DFT results

Compound, Space group, System, experimental value, Method, Remark, Result
BeHg4Se5, I-4, -, -, DFT-HSE06, -, calculated density 7.605 g/cm3; mean nearest-neighbour distance 2.457 Å; a-axis lattice constant 9.391 Å; cell parameter along the c axis 5.973 Å; average Se-site bond length (first coordination sphere) 2.457 Å
CaSc2O4, Fd-3m, -, -, DFT-HSE06, -, average electron effective mass 0.82 mₑ
Sr2ScNbO6, Fm-3m, -, -, vdW-DF2, -, elastic modulus C44 80.44 GPa; VRH Poisson's ratio 0.246; polycrystalline P-wave velocity 7.357 km/s; shear sound speed (polycrystalline) 4.270 km/s; Debye temperature (elastic) 584.3 K
CSi3, P-6m2, -, -, DFT-r2SCAN, -, calculated density 2.697 g/cm3; mean nearest-neighbour distance 2.028 Å; a-axis lattice constant 3.421 Å; cell parameter along the c axis 11.69 Å; C-site bond length averaged over the 4 nearest neighbours 2.019 Å
K3ClBr2, P-3m1, at 2 GPa, -, DFT-PBEsol, -, volume 30 Å³/atom
In3Al3P2Sb4, P3m1, at 1.5 GPa, -, DFT-r2SCAN, -, ΔV/V0 -2.516 %
kesterite Cu2CdGeSe4, -, -, -, DFT (LDA), -, frequency of the lowest Γ-point optical mode (negative values denote imaginary frequencies) 54.85 cm⁻¹
BaO, P63/mmc, -, BaO (Fm-3m): highest zone-centre phonon = 146 cm⁻¹ (infrared TO mode), rev-vdW-DF2, without LO-TO splitting, maximum zone-center phonon frequency (no LO-TO splitting) 274 cm⁻¹
Sr3Ca3As4P2, P-62m, -, -, PET-OMAD-S (machine-learned potential), -, bulk modulus B0 47 GPa
CaBi2HfO6, R3, ε_biax = -1.2% in the (0001) plane, -, SCAN, -, theoretical lowest direct bandgap 3.611 eV
La2RuLi3, R-3m, -, -, DFT (LDA), -, formation energy 0.0 eV atom⁻¹
TiAsPS6, R3, -, -, r2SCAN+D3(BJ), -, volume 23 Å³/atom
InAlBP3, Pmn21, -, -, optPBE-vdW, -, volume 19 Å³/atom
SrYF5, P-1, -, -, DFT-HSE06, -, theoretical energy band gap 7.8 eV
LaFeSi3, I4mm, -, -, DFT-r2SCAN, without LO-TO splitting, maximum zone-center phonon frequency (no LO-TO splitting) 378 cm⁻¹
RbLaSnBr6, P312, -1% biaxial strain in the (11-20) plane, -, DFT-r2SCAN, -, a-axis lattice constant 7.705 Å; cell parameter along the c axis 7.181 Å; calculated density 3.660 g/cm3; mean nearest-neighbour distance 3.010 Å; shortest Sn–neighbor distance in the first coordination shell 2.967 Å; maximum distance from Sn to its first-shell neighbors 2.994 Å
VMo, Cmmm, in the VAl lattice, -, r2SCAN-L, -, "near-Fermi-level density of states (DOS, window half-width ≈ 0.2 eV) 1.067 states/eV per atom; mean Fermi speed 4.431 10⁵ m/s"
ordered Cd0.5Hg0.5S0.5Te0.5, Pmm2, ε_biax = +1.6% in the (001) plane, -, PBEsol0, -, theoretical energy band gap 1.1 eV
NaLi2AuI4, I-42m, -, -, DFT-HSE06, -, theoretical lowest direct bandgap 3.481 eV
CuCd2GaSe4, I-42m, on the lattice of CuHg2GaSe4, -, HISS+SOC, -, theoretical energy band gap 1.8 eV
ordered InP0.5Sb0.5, R3m, -, -, DFT-PBEsol, without LO-TO splitting, maximum zone-center phonon frequency (no LO-TO splitting) 305 cm⁻¹
Cu3VS3Te, R3m, -, -, DFT-PBEsol, -, average electron effective mass 1.55 mₑ
La2Al3Si, Pmm2, -, -, OFR2, -, volume 24 Å³/atom
Ga8NP7, P-4m2, -, -, GW (G0W0@r2SCAN), -, theoretical energy band gap 1.5 eV